With LAK, we obtain for GeSi5N8 (Pm) (+2.4% biaxial strain in the (010) plane) an electron effective mass m* of 0.43 mₑ.
Calculations on Fe1 Mn1 Ni4 Pt2 (Pmmm, no. 47) with PBEsol (remark: doubtful: it includes the strain energy of another functional's geometry) yield a formation energy per atom of -0.18 eV/atom.
Calculations on a two-dimensional (2D) nanosheet of Re2 S3 Se1 with PBEsol (remark: doubtful) yield a work function Φ of 4.64 eV.
Calculations on Ga1 In2 N2 Sb1 (P3m1, no. 156) with PET-OMAD-S (machine-learned potential) yield a volume per atom of 18.4 Å³ per atom.
Calculations on Pd1 S2 (P6_3/mmc, no. 194) with PET-MAD-S 1.6 (machine-learned potential) (remark: doubtful: it includes the strain energy of another functional's geometry) yield a formation energy per atom of 0.11 eV/atom. Experimentally, Pd1 S2 (Pbca) has a formation enthalpy of -81 kJ/mol (298 K, thermochemical tables).
With PET-MAD-S 1.6 (machine-learned potential), we obtain for hcp Ru (P6_3/mmc, no. 194) (at 2 GPa) a volume per atom of 13.4 Å³ per atom. Measurements on Ru (P63/mmc) at ambient pressure find a volume of 13.55 Å³/atom (diffraction).
With PBE, we obtain for L11 NiCu an average electron speed at the Fermi level of 3.536 10⁵ m/s.
With PBE0@PBE, we obtain for a two-dimensional (2D) nanosheet of In2 S1 Se1 (remark: doubtful) a conduction band minimum below the vacuum level of 4.23 eV.
Calculations on I1 In1 (Pm-3m, no. 221) with PBE yield a volume per atom of 37.8 Å³ per atom. Experimentally, I1 In1 (Cmcm) has a volume of 37.35 Å³/atom (diffraction).
Calculations on hcp La (+3% biaxial strain in the (0001) plane) with LDA (remark: doubtful) yield a mean density of states in a window of roughly ±0.2 eV centred on EF of 1.772 states/eV per atom and an E_strained − E_unstrained of 6.313 meV atom⁻¹.
With PBE+D3(BJ), we obtain for Ga1 In3 S2 Se2 (R3m, no. 160) a volume per atom of 26.5 Å³ per atom.
With r2SCAN, we obtain for C2 Nb1 V1 (P-6, no. 174) a calculated band-gap energy of 0.00 eV.
Calculations on Hg2 S2 Se1 Zn1 (P3m1, no. 156) (-1% uniaxial strain along [1-100]) with PBE yield a length of lattice vector a of 4.125 Å, a cell parameter along the c axis of 10.36 Å, a theoretical density of 6.580 g/cm³, a mean distance to the closest neighbouring atom of 2.509 Å, a shortest center-to-vertex distance in the S coordination polyhedron of 2.463 Å and a distance from sulfur to the furthest atom in its first coordination sphere of 2.583 Å.
With MACE-MPA-0+D3(BJ) (machine-learned potential), we obtain for Sn3SiSe8 (P-3m1) (remark: without LO-TO splitting) a maximum zone-center phonon frequency (no LO-TO splitting) of 340 cm^-1.
Calculations on Co7 Ge3 Si3 Ti4 (R3m, no. 160) with PBEsol (remark: doubtful: the average over energy may be far from the value at the Fermi level itself, and can even change the other way) yield a mean density of states in a window of roughly ±0.4 eV centred on EF of 0.746 states/eV per atom.
With PBEsol, we obtain for zinc blende SiGe a ΔE relative to the I212121 configuration of 10.78 meV atom⁻¹.